First-principles data

compound & space group & case & functional & remark & calculated band gap [eV] & expt. \\
\hline
W7Nb2 & P-3m1 & - & LDA (VWN) & - & 0.00 & - \\
dimorphite (tetraarsenic trisulfide) & - & at 2 GPa & HSE06+D3 & - & 2.46 & - \\
Al4InSb4As & I-4 & - & HSE06 & - & 1.81 & - \\
α-nitrogen & Pa-3 & - & mTASK & doubtful: the result may owe much to the strain of another method's geometry & 9.80 & N2 (Pa-3): optical gap = 8.5 eV (film, 6 K, VUV absorption) \\
CoCu2In4 & R-3m & - & HISS & - & 0.00 & - \\
Sr2HfNiO6 & P4/mmm & P4/mmm order with 67% unlike pairs & MGGAC & - & 0.00 & - \\
PbSr3H2 & Cmcm & - & MN15-L & - & 0.19 & - \\
antimony trioxide (Sb2O3) & P21/m & at 8 GPa & r2SCAN+D3(BJ) & - & 2.46 & Sb2O3 (Fd-3m) at ambient pressure: optical gap = 4.0 eV (roughly, for indirect transitions, at an unstated temperature, by optical measurements) \\
ZrNbSe3Te & Pm & +1.5% biaxial strain in the (001) plane & HSE12s & - & 0.00 & - \\
CuAuPd6 & P4/mmm & - & HISS+SOC & - & 0.00 & - \\
SrTaSbO6 & P312 & - & DD-r2SCANH & - & 5.93 & - \\
PtTeO & P4/nmm & on the lattice of NiTeO & HSE06 & - & 0.00 & - \\